Computed values

intermetallic CoPd2 (Pnma, #62); EAM (force field); average volume per atom: 13.7 Å^3/atom
Mo4GaGeC2 (P-6m2, #187), uniaxially strained by -1.5% along [0001]; GGA-PBEsol; average DOS within approximately ±0.2 eV of the Fermi level: 0.520 states/eV per atom; strain energy: 1.845 meV per atom; σ_uniaxial (tensile > 0): -3.023 GPa
Ti3HfNb2GeSi2 (Amm2, #38); LDA; average DOS within approximately ±0.2 eV of the Fermi level: 0.449 states/eV per atom
Cu3Ga (Fm-3m); PBEsol+SOC; average volume per atom: 12.0 Å^3/atom
Si2C3 (Imma, #74), constrained to the Ge2C3 lattice; HISS; theoretical band gap E_g: 0.00 eV
MgCdSSe (R3m, #160), uniaxially strained by -0.75% along [0001]; GGA-PBEsol; strain energy: 0.277 meV per atom; σ_uniaxial (tensile > 0): -0.465 GPa
Bi2O2Se (I4/mmm, #139), uniaxially strained by -0.75% along [100]; HSE; c-axis lattice parameter: 12.26 Å; mass per unit volume: 9.581 g cm⁻³; mean distance to the closest neighbouring atom: 2.496 Å; distance from selenium to the closest atom in its first coordination shell: 3.279 Å; longest Se bond length in the first coordination shell: 3.887 Å; strain averaged over the two transverse directions: 0.231 %; vs measured: unstrained Bi2O2Se (tetragonal layered, I4/mmm): a = 3.88, c = 12.16 Å
SiC (P-3m1); HSE; lowest zone-center optical phonon frequency (negative if imaginary): 166.7 cm⁻¹
cesium chromium bromide Cs2CrBr6 (Fm-3m, #225); r²SCAN; theoretical band gap E_g: 0.00 eV
beta-CrPO4, alternating spin-up and spin-down (010) planes; GGA-PBEsol; net magnetization: 0.00 μ_B/atom
C9H8INO2S (P-1, #2), under an applied pressure of 6 GPa; HSE06+D3(BJ) (remark: doubtful: the cell isn't fully relaxed); average volume per atom: 9.4 Å^3/atom; vs measured: C9H8INO2S (P-1) at ambient pressure: volume = 12.69 Å³/atom (298 K, diffraction)
Sr2BiSbO4BrCl (Pm, #6), under an applied pressure of 4 GPa; HSE; cell length a: 6.645 Å; lattice parameter b: 4.156 Å; c-axis lattice parameter: 7.660 Å; mass per unit volume: 5.553 g cm⁻³; mean distance to the closest neighbouring atom: 2.290 Å; distance from chlorine to the closest atom in its first coordination shell: 2.901 Å
titanium vanadium carbide TiV5C4 (P4/m, #83); HSE; average volume per atom: 9.2 Å^3/atom
Al3GaPAs3 (Cm); GGA-PBEsol; hole conductivity effective mass (directional harmonic mean): 0.225 m_e
C2H10N2OS3W (P21/c, #14); rVV10; average volume per atom: 11.5 Å^3/atom; vs measured: volume = 11.75 Å³/atom (293 K, diffraction)
HfCuGa (Pnma), on the lattice of HfCuSi; r²SCAN; theoretical band gap E_g: 0.00 eV